Computed values

compound & space group & system & measured & theory & remark & result \\
\hline
Al$_2$O$_3$ & - & (0001)-cut slab, film thickness ~9 Å & - & PBE0@PBE & - & EA 1.09 eV \\
η2-AlCu & C2/m & (100) surface, 13.9 Å film & - & r²SCAN & - & surface formation energy 1.50 J m⁻² \\
Ge$_2$SiN$_4$ & Pm & O$_\text{N}$ (site 1 of 8), 1/16 substitution & - & PBE+D3(BJ) & - & net spin magnetization integrated over the cell 0.958 μB; largest local spin magnetic moment μ$_{spin}$ 0.735 μB \\
CeAgSb$_2$ & P4/nmm & (100) face, 6.5 Å thick layer & - & GGA-PBEsol & - & electronic density of states near the Fermi level (within about 0.2 eV) 1.615 states/eV per atom; largest local spin magnetic moment μ$_{spin}$ 0.774 μB \\
CoPt$_3$Cu$_2$ & P3m1 & Ir$_\text{Pt}$ (next to 3 Co and 9 Pt), with 16.7% iridium & - & GGA-PBEsol & - & cell length a 2.680 Å; lattice constant c 12.76 Å; mean dopant–neighbour distance over the 12 closest atoms 2.668 Å; relative change in volume per atom -0.725 % \\
Ni$_3$Al$_4$ & C2/m & (001) face, 4.5 Å thick layer & - & GGA-PBEsol & - & surface formation energy 1.64 J m⁻² \\
InBP2 & R3m & (11-20) surface, 7.4 Å film & - & RPBE & - & calculated bandgap energy 0.64 eV \\
Cu$_2$Ni$_3$Sn$_2$ & C2/m & (001) face, 14.5 Å thick layer & - & LDA & - & work function 4.28 eV \\
ordered Mg$_{0.6}$Zn$_{0.4}$O & C2/m & Ga$_\text{Zn}$, 1/6 substitution & - & GGA-PBE & - & calculated largest spacing between adjacent energy levels near the Fermi level 2.476 eV; calculated gap between the highest occupied and lowest unoccupied levels 0.000 eV \\
SnO & Pmn2$_1$ & atomically thin sheet, 2L & - & rev-vdW-DF2 & doubtful & hole eff. mass (directional harmonic avg.) 3.284 m0 \\
Tl$_2$FeGeTe$_4$ & I$\bar{4}$2m & - & - & GGA-PBE & - & net spin moment 0.50 Bohr magnetons per atom \\
PdNi & P$\bar{6}$m2 & (11$\bar{2}$0) face, 6.6 Å thick layer & - & r²SCAN & - & work function 4.47 eV \\
α-V$_2$O$_5$ & - & (010) face, 5.8 Å thick layer & - & LDA & doubtful: it includes the strain energy of another functional's geometry & surface formation energy 0.94 J m⁻² \\
MgCd$_2$Zn$_3$O$_6$ & P3m1 & - & - & GGA-PBE & - & G$_{VRH}$ 31.47 GPa; Young's modulus (Voigt–Reuss–Hill average) 86.10 GPa; elastic stiffness c11 147.8 GPa; elastic stiffness c12 83.97 GPa \\
pyrite-type CuS$_2$ & - & - & a = 5.789 Å (diffraction), density 4.24 g/cm³ (pyrite type) & GGA-PBE & - & cell length a 5.821 Å; density ρ 4.298 g/cm^3; mean nearest-neighbour distance 2.178 Å; shortest interatomic contact 2.032 Å \\
ordered Mg$_{0.5}$Zn$_{0.5}$F$_2$ & Cmmm & neutral V$_\text{Mg}$, 24 atoms per supercell & - & GGA-PBE & - & calculated largest spacing between adjacent energy levels near the Fermi level 5.484 eV; calculated gap between the highest occupied and lowest unoccupied levels 0.000 eV \\